{"formula": "zinc-blende SiGe", "sg": "F-43m", "xc": "RPBE", "ΔHf [eV atom⁻¹]": 0.04}
{"formula": "Ta2WMoS8", "sg": "Pmm2", "case": "-2% biaxial strain in the (010) plane", "xc": "r2SCAN+D3(BJ)", "mean atomic volume [A^3/atom]": 18.0}
{"formula": "AlB2-type MgB2", "sg": "P6/mmm", "lab value": "volume 9.68 Å³/atom (diffraction)", "xc": "PET-OMAD-S (machine-learned potential)", "mean atomic volume [A^3/atom]": 9.5}
{"formula": "Cu3PO4F3", "sg": "R3", "xc": "MACE-MPA-0 (machine-learned potential)", "remark": "without LO-TO splitting", "ω_max(Γ) [1/cm]": 925}